Simulation summary

Within PET-MAD-S 1.6 (machine-learned potential), ordered In₀.₇₅Ga₀.₂₅Te₀.₇₅Se₀.₂₅ (P1, no. 1) is found to have a volume per atom of 28 A^3/atom.

NiPtAg₄Cu₁₀ (Pm, no. 6) was studied in DFT-PBEsol, where its volume per atom equals 13 A^3/atom.

Within DFT-r2SCAN, Lu₂Sc₂CS₃ (Cmmm, no. 65) is found to have a volume per atom of 18 A^3/atom.

NbPd (C2/m) was studied in DFT-r2SCAN, where its volume per atom equals 16 A^3/atom.

Within EAM (force field), PdFePt5 (Cm) is found to have a volume per atom of 14 A^3/atom.

ordered Ge₀.₈Si₀.₂ (C2/m, no. 12) was studied in PET-MAD-S 1.6 (machine-learned potential), where its volume per atom equals 22 A^3/atom.

Within DFT-PBEsol, CoNi₅PdSb (I2₁2₁2₁, no. 24) is found to have a volume per atom of 12 A^3/atom.

Si₂Ge₃C₃ (Cm, no. 8) was studied in DFT-PBEsol, where its volume per atom equals 14 A^3/atom.

LuPdAu3 (Cm) was studied in DFT-r2SCAN, where its volume per atom equals 18 A^3/atom.

Within rev-vdW-DF2, ordered HfTe₁.₅Se₁.₅ (Pm, no. 6) is found to have a volume per atom of 27 A^3/atom.

V2GaC (R3m) was studied in DFT-PBEsol, where its volume per atom equals 12 A^3/atom.

Hf5ZrC2P2 (Amm2) was studied in DFT-PBEsol, where its volume per atom equals 16 A^3/atom.

Sn₅BiSb₄ (I4/mmm, no. 139) was studied in DFT-PBEsol, where its volume per atom equals 29 A^3/atom.

Within SevenNet-l3i5 (machine-learned potential), Sr₆NiPt (P312, no. 149) is found to have a volume per atom of 43 A^3/atom.

Within DFT-r2SCAN, Fe₃Ni₄Ga (Fmmm, no. 69) is found to have a volume per atom of 11 A^3/atom.

Bi4SnSiO10 (Cm) was studied in DFT-r2SCAN, where its volume per atom equals 15 A^3/atom.

Nb₂PtGa₃ (P6₃/mmc, no. 194) was studied in DFT-PBEsol, where its volume per atom equals 15 A^3/atom.

Within MACE-MPA-0+D3(BJ) (machine-learned potential), InGaB2P4 (P1) is found to have a volume per atom of 16 A^3/atom.

Ca₄GeTe₄S (I4, no. 79) was studied in TPSS, where its volume per atom equals 30 A^3/atom.

Within MS-B86bl, LiFeSn₂O₆ (R3, no. 146) is found to have a volume per atom of 11 A^3/atom.

Within rev-vdW-DF2, ordered Ni₅Sn₀.₅Si₀.₅Se₂ (Cmmm, no. 65) is found to have a volume per atom of 15 A^3/atom.

ordered HgSe₀.₅Te₀.₅ (P3m1, no. 156) was studied in PET-OMAD-S+D3(BJ) (machine-learned potential), where its volume per atom equals 31 A^3/atom.

CrSi (P4/nmm) was studied in PET-OMat-S (machine-learned potential), where its volume per atom equals 12 A^3/atom. As measured, CrSi (P213) has a volume of 12.33 Å³/atom (diffraction).

Within DFT-PBEsol, TiNbMoCo (Imm2, no. 44) is found to have a volume per atom of 15 A^3/atom.

Hf2ZrNi (Pnma) was studied in PET-OMat-S (machine-learned potential), where its volume per atom equals 20 A^3/atom.

Nb₃Mo₂CrC₄N₂ (C2/m, no. 12) was studied in PET-OMat-S (machine-learned potential) (remark: not the ground state), where its volume per atom equals 11 A^3/atom.

Within DFT-r2SCAN, BaScAuS₃ (P2₁/m, no. 11) is found to have a volume per atom of 23 A^3/atom.

Within PET-MAD-S 1.6 (machine-learned potential), LaRuSi₂ (P2₁/m, no. 11) is found to have a volume per atom of 19 A^3/atom.

Within DFT-r2SCAN, CoCrP₂ (P2₁/m, no. 11) is found to have a volume per atom of 12 A^3/atom.

Ba₂AgO₄ (I4/mmm, no. 139) was studied in DFT-PBEsol, where its volume per atom equals 16 A^3/atom.

AgAu₃Cd₂O₈ (P1̄, no. 2) was studied in DFT-HSE06, where its volume per atom equals 13 A^3/atom.

TiRu₂Si (Fm3̄m, no. 225) was studied in r2SCAN+rVV10, where its volume per atom equals 13 A^3/atom.